CaMgSi (Pnma): calculated and measured properties

Band gap
- calculated, MS2: 0.17 eV
- calculated, PBEsol: 0.00 eV
- calculated, GW (G₀W₀@HSE06): 0.53 eV
- calculated, LDA: 0.00 eV
- calculated, PBE0: 0.87 eV
- calculated, BLYP: 0.12 eV
- calculated, revPBE+D3: 0.00 eV
- calculated, HSE06: 0.29 eV
- calculated, PBE: 0.00 eV
- calculated, vdW-DF2: 0.13 eV
- calculated, revPBE0: 0.93 eV
- calculated, r2SCAN+rVV10: 0.13 eV
- calculated, r2SCANh: 0.48 eV
- calculated, BEEF-vdW: 0.00 eV
- measured: 0.26 eV (photoemission)

Volume
- calculated, vdW-DF2: 23.47 Å³/atom
- calculated, OFR2: 22.36 Å³/atom
- calculated, BLYP: 23.55 Å³/atom
- calculated, revPBE: 23.51 Å³/atom
- calculated, PBE: 22.93 Å³/atom
- calculated, r2SCAN: 22.8 Å³/atom
- calculated, B3LYP: 23.17 Å³/atom
- calculated, HSE06: 22.82 Å³/atom
- calculated, PBE0: 22.78 Å³/atom
- calculated, r2SCAN+rVV10: 22.63 Å³/atom
- calculated, PBEsol: 22.3 Å³/atom
- calculated, PET-OMat-S+D3(BJ) (machine-learned potential): 21.84 Å³/atom
- calculated, rVV10: 22.8 Å³/atom
- calculated, LDA: 21.5 Å³/atom
- measured: 22.68 Å³/atom (100 K, diffraction)